Calculated properties

Formula, Symmetry, Case, Functional, Remark, Result, experiment
Ag2Cu3Al2 (0 0 1) surface, "C2/m, monoclinic", 13.8 Å thin film, r²SCAN, -, density of states within about 0.2 eV of the Fermi level 0.253 states/eV per atom, -
MgZrPdCu, F-43m, "(110) surface, 9.1 Å film", r²SCAN, -, density of states within about 0.2 eV of the Fermi level 0.737 states/eV per atom, -
Nb2Co2In, P4/mbm, "(100) surface, 10.5 Å film", r²SCAN, -, density of states within about 0.2 eV of the Fermi level 0.827 states/eV per atom, -
SrFeB (1 0 0) surface, "P4/nmm, tetragonal", 5.5 Å thin film, HSEsol, -, density of states within about 0.2 eV of the Fermi level 0.317 states/eV per atom; spin polarisation near the Fermi level 34.63 %; largest spin moment on one atom 2.324 μB, -
VPd5Au2, "I4/mmm, tetragonal", -, GGA-PBEsol, -, density of states within about 0.2 eV of the Fermi level 0.790 states/eV per atom; shear modulus (Hill average) 67.56 GPa; Young's modulus (Hill average) 182.3 GPa; elastic constant C11 269.0 GPa; elastic constant C12 165.3 GPa; elastic constant C13 173.2 GPa, -
Nb6WPd (1 0 0) surface, "I4/mmm, tetragonal", 9.2 Å thin film, GGA-PBEsol, -, density of states within about 0.2 eV of the Fermi level 1.089 states/eV per atom, -
CaLa2O2, -, "(101) film, about 12 Å thick (on the ordered crystal's own axes)", SOGGA, -, density of states within about 0.2 eV of the Fermi level 0.974 states/eV per atom, -
La6InSn2 (10-10) surface, "P-62m, hexagonal", 15.0 Å thin film, LDA, -, density of states within about 0.2 eV of the Fermi level 1.540 states/eV per atom, -
ThCr2Si2-type NdCo2P2, -, -, BEEF-vdW, -, density of states within about 0.2 eV of the Fermi level 1.595 states/eV per atom; spin polarisation near the Fermi level 73.00 %; largest spin moment on one atom 3.086 μB, "ordered moment 2.78 μB (for Nd, 2 K, neutron powder diffraction)"
TiWB2 (0 1 0) surface, "Pmc21, orthorhombic", 9.0 Å thin film, GGA-PBEsol, -, density of states within about 0.2 eV of the Fermi level 0.501 states/eV per atom, -
Zr2Ge (1 0 1) surface, "I4/mcm, tetragonal", 10.4 Å thin film, HSE, -, density of states within about 0.2 eV of the Fermi level 0.422 states/eV per atom, -
Mn4Co3Ni (1 0 0) surface, "I4/mmm, tetragonal", 4.0 Å thin film, r²SCAN+rVV10, -, density of states within about 0.2 eV of the Fermi level 0.580 states/eV per atom; largest spin moment on one atom 3.719 μB, -
Y3Pt2PdIn2Sn, Amm2, "(010) surface, 13.3 Å film", GGA-PBEsol, doubtful, density of states within about 0.2 eV of the Fermi level 0.659 states/eV per atom, -
Ru2Co2NiAl5 (11-20) surface, "R-3m, rhombohedral", 6.1 Å thin film, GGA-PBEsol, -, density of states within about 0.2 eV of the Fermi level 0.739 states/eV per atom, -
MoTe2, P21/m, "sheet, 1 layer", HSE06+D3(BJ), "doubtful: the average over energy may be far from the value at the Fermi level itself, and can even change the other way", density of states within about 0.2 eV of the Fermi level 0.107 states/eV per atom, -
Sc2PtPd, -, "(110) film, roughly 9 Å in thickness, outermost Pd sites occupied by Ni", GGA-PBEsol, -, density of states within about 0.2 eV of the Fermi level 0.587 states/eV per atom, -
HfTi2Te6, "P-31m, trigonal", -, HISS, -, density of states within about 0.2 eV of the Fermi level 0.177 states/eV per atom, -
PdCu, R-3m, "(11-20) surface, 9.4 Å film", r²SCAN+SOC, doubtful, density of states within about 0.2 eV of the Fermi level 0.416 states/eV per atom, -
ScNiC2 (1 0 0) surface, "P4/nmm, tetragonal", 5.0 Å thin film, SG4, -, density of states within about 0.2 eV of the Fermi level 0.502 states/eV per atom, -
ScPd7As2 (1 0 0) surface, "I4/mmm, tetragonal", 8.0 Å thin film, r²SCAN, -, density of states within about 0.2 eV of the Fermi level 0.423 states/eV per atom, -
RhNiCu2, I-4m2, -, r²SCAN, -, density of states within about 0.2 eV of the Fermi level 0.736 states/eV per atom; mean Fermi velocity 2.739 10⁵ m/s; spin polarisation near the Fermi level -44.26 %; shear modulus (Hill average) 69.89 GPa; Young's modulus (Hill average) 187.6 GPa; elastic constant C11 248.6 GPa, -
K2OsBr6 (0 0 1) surface, "C2/m, monoclinic", 11.9 Å thin film, vdW-DF-C09, -, density of states within about 0.2 eV of the Fermi level 0.658 states/eV per atom; spin polarisation near the Fermi level -99.52 %; largest spin moment on one atom 1.306 μB, -
Zr2NbPd, P4/mmm, "(110) surface, 9.5 Å film", HISS, -, density of states within about 0.2 eV of the Fermi level 0.767 states/eV per atom, -
Y2Ni3Cu (10-10) surface, "P63/mmc, hexagonal", 8.8 Å thin film, LDA, -, density of states within about 0.2 eV of the Fermi level 0.723 states/eV per atom, -
MgZr6Bi2 (10-10) surface, "P-62m, hexagonal", 13.5 Å thin film, GGA-PBEsol, -, density of states within about 0.2 eV of the Fermi level 1.053 states/eV per atom, -
Sr6RhGa2, P-62m, "(10-10) surface, 7.6 Å film", HSE, -, density of states within about 0.2 eV of the Fermi level 0.747 states/eV per atom, -
W4Pt5Cu (1 0 1) surface, "P4/mmm, tetragonal", 10.8 Å thin film, r²SCAN, -, density of states within about 0.2 eV of the Fermi level 0.677 states/eV per atom, -
Mg2ZrRh, I4/mmm, -, LDA, -, density of states within about 0.2 eV of the Fermi level 0.562 states/eV per atom, -
Y6AsN2S2 (1 1 0) surface, "C2/m, monoclinic", 10.6 Å thin film, GGA-PBEsol, -, density of states within about 0.2 eV of the Fermi level 0.521 states/eV per atom, -
WTi3Mo2C6, C2/m, "(100) surface, 13.7 Å film", r²SCAN+SOC, -, density of states within about 0.2 eV of the Fermi level 0.375 states/eV per atom, -
monoclinic VTe2, C2/m, "sheet, 1 layer", LDA, -, density of states within about 0.2 eV of the Fermi level 0.776 states/eV per atom; spin polarisation near the Fermi level 41.78 %; largest spin moment on one atom 1.147 μB, -
Mg2LaPt (0 1 0) surface, "Cmcm, orthorhombic", 15.5 Å thin film, HSE, -, density of states within about 0.2 eV of the Fermi level 0.500 states/eV per atom, -